Crystal & Space group & System & Theory & Result & lab value \\
\hline
rhombohedral Bi3AsSe3Te3 & R3m & - & DD-r²SCANH & theoretical energy band gap 0.78 eV & - \\
monoclinic YScC & P2/m & +0.8% axial strain in the [010] direction & r2SCAN & longest Sc–X distance (X = first-shell neighbor) 2.327 Å; ⟨ε⊥⟩ -0.186 % & - \\
orthorhombic Pd4Sn & Cmmm & - & PET-OMat-S (machine-learned potential) & bulk modulus 131 GPa & - \\
ScVO4 & P2/c & -1.6% uniaxial strain along [010] & LDA & theoretical direct gap Eg,dir 1.967 eV & unstrained ScVO4 (I41/amd): optical gap = 3.49 eV (77 K, lowest band of the luminescence excitation spectrum) \\
Os3As2 & P-3m1 & - & PBEsol & mean density of states in a window of roughly ±0.2 eV centred on EF 0.708 states/eV per atom & - \\
cubic NaLaRuH6 & F-43m & - & PBEsol & lowest optical phonon frequency at Γ (imaginary shown as negative) 157.8 cm⁻¹; mean clamped-ion dielectric constant 5.547; mean long-wavelength refractive index 2.355; optical anisotropy Δn (ne − no) 0.000 & - \\
trigonal SnTiSSe3 & P3m1 & - & r²SCAN+D3(BJ) & ρ 5.161 g cm⁻³; mean nearest-neighbour distance 2.587 Å; cell length a 3.652 Å; c 12.13 Å; average Ti-site bond length (6 nearest neighbors) 2.573 Å & - \\
rhombohedral Sc2ZnGeO6 & R3 & - & optB86b-vdW & E_f -2.74 eV atom⁻¹ & - \\